Computed values

PBEsol run on W4SiC2P (space group P-6m2), on the lattice of Nb4SiC2P finished: density of states N(E) averaged over approximately EF ± 0.2 eV = 0.542 states/eV per atom
r²SCAN+D3(BJ) run on NOBrF4 (space group I4cm), at 3 GPa (remark: without LO-TO splitting) finished: ω_max(Γ) = 2307 cm-1
SevenNet-l3i5 (machine-learned potential) run on CdPb2Se3 (space group P-3m1) finished: cell volume per atom = 28 A^3/atom
optB86b-vdW run on Hf4Nb4InSn (space group Cmmm) finished: cell volume per atom = 20 A^3/atom
LDA run on Mg4AuCu3 (space group P4/mmm) finished: density of states N(E) averaged over approximately EF ± 0.2 eV = 0.282 states/eV per atom
SCAN+rVV10 run on BiSb3Se6 (space group Cm) (remark: doubtful: the gap is so narrow that the bands may be inverted) finished: reciprocal of the direction-averaged inverse hole effective mass = 0.291 m0
LDA run on hexagonal diamond silicon, +1% uniaxial strain along [0001], other dimensions held (remark: without LO-TO splitting) finished: ω_max(Γ) = 505 cm-1; vs experimental value: unstrained Si (4-layer polytype, P63/mmc): highest zone-centre phonon 516 cm⁻¹ (powder, Raman at room temperature)
PET-OMAD-S (machine-learned potential) run on ordered Sn0.5Ge0.5 (space group P63mc), -1% uniaxial strain along [0001] finished: cell volume per atom = 28 A^3/atom
HISS+SOC run on Cu4TiTe4 (space group I-42m), +1.5% uniaxial strain along [110], other dimensions held finished: calculated minimum vertical band gap = 1.881 eV
optB86b-vdW run on V3Al (space group Pm-3n), +1.5% uniaxial strain along [110] finished: magnetic moment = 0.0 Bohr magnetons per atom
DSH run on HfZrS3Se (space group Pm), -1% uniaxial strain along [001] finished: calculated minimum vertical band gap = 1.900 eV
r2SCAN run on Rb2YSbTe4 (space group P2/m) finished: crystal density = 4.903 g/cm^3, average nearest-neighbour interatomic distance = 3.246 angstrom, a = 7.878 angstrom, cell parameter along the b axis = 4.520 angstrom, cell length c = 8.870 angstrom, conventional unit cell angle β = 107.0 degrees
LDA run on rock-salt quicklime (space group Fm-3m), -1.6% uniaxial strain along [110] finished: cell volume per atom = 13 A^3/atom; vs experimental value: unstrained CaO (Fm-3m): volume 13.94 Å³/atom (298 K, diffraction)
r2SCAN run on magnesium tin nitride (space group Cm) (remark: doubtful) finished: reciprocal of the direction-averaged inverse hole effective mass = 1.464 m0
HSEsol run on ZrNiZnAl (space group P-6m2) finished: density of states N(E) averaged over approximately EF ± 0.2 eV = 0.246 states/eV per atom
r²SCAN+rVV10 run on ordered Mn2Ga0.5Al0.5 (space group Cmmm), -2.4% biaxial strain in the (001) plane finished: density of states N(E) averaged over approximately EF ± 0.2 eV = 0.940 states/eV per atom, elastic strain energy = 20.42 meV/atom, mean in-plane stress (negative in compression) = -12.94 GPa
r2SCAN run on InGaAl4N3P3 (space group Cm), -3% uniaxial strain along [100] finished: longest In–X distance (X = first-shell neighbor) = 2.511 angstrom, average strain perpendicular to the loading direction = 0.831 %
rVV10 run on yttrium(III) sulfide (space group P-3m1) finished: formation energy = -2.2 eV atom⁻¹; vs experimental value: Y2S3 (P21/m): formation enthalpy -1180 kJ/mol (298 K)
r²SCAN+D3(BJ)-ATM run on BaVBiO6 (space group P312) finished: lowest optical phonon frequency at Γ (imaginary shown as negative) = -69.23 cm-1, mean high-frequency relative permittivity = 5.236, long-wavelength refractive index n∞ averaged over polarisation directions = 2.288
HSE06 run on MoCrN (space group P4/nmm) finished: cell volume per atom = 10 A^3/atom
PBEsol run on calcium molybdate (space group Cmcm) finished: Debye temperature ΘD from the average sound velocity = 317.6 K; vs experimental value: CaMoO4 (I41/a): Debye temperature 432.8 K (298 K, from elastic constants, Hill average from single-crystal elastic constants, ultrasonic pulse)
SOGGA11-X run on 1T-hafnium disulphide (space group P-3m1) finished: calculated band gap = 3.5 eV; vs experimental value: band gap 2.0 eV (indirect)
optB88-vdW run on Sn2Ge3SiN8 (space group R3m), -1.5% uniaxial strain along [0001] finished: calculated minimum vertical band gap = 1.684 eV
r²SCAN0 run on KPtO6I (space group P312), +0.75% biaxial strain in the (11-20) plane finished: calculated band gap = 4.9 eV
MACE-MPA-0+D3(BJ) (machine-learned potential) run on quartz-type germania, +2.25% shear strain between [1-100] and [11-20] finished: elastic strain energy = 0.466 meV/atom, shear stress component = 0.480 GPa
r2SCAN run on PtCu2In (space group I-4m2) finished: cell volume per atom = 15 A^3/atom
HSE03 run on InCu (space group P63/mmc) finished: lowest optical phonon frequency at Γ (imaginary shown as negative) = 91.88 cm-1
rev-vdW-DF2 run on 3R-MoS2 (space group R3m), +3% uniaxial strain along [0001] finished: elastic strain energy = 1.497 meV/atom, axial stress under uniaxial loading (tensile positive) = 1.075 GPa
optB88-vdW run on awaruite (Ni3Fe), +2.4% biaxial strain in the (001) plane, other dimensions held finished: calculated band gap = 0.0 eV
HSE06 run on Hf2TaWC4 (space group Cmmm) finished: density of states N(E) averaged over approximately EF ± 0.2 eV = 0.247 states/eV per atom
MACE-MPA-0 (machine-learned potential) run on Pb3Cd2SeTe4 (space group R-3m) finished: formation energy = -0.4 eV atom⁻¹
TM run on Zr2PdN (space group R-3m) finished: cell volume per atom = 16 A^3/atom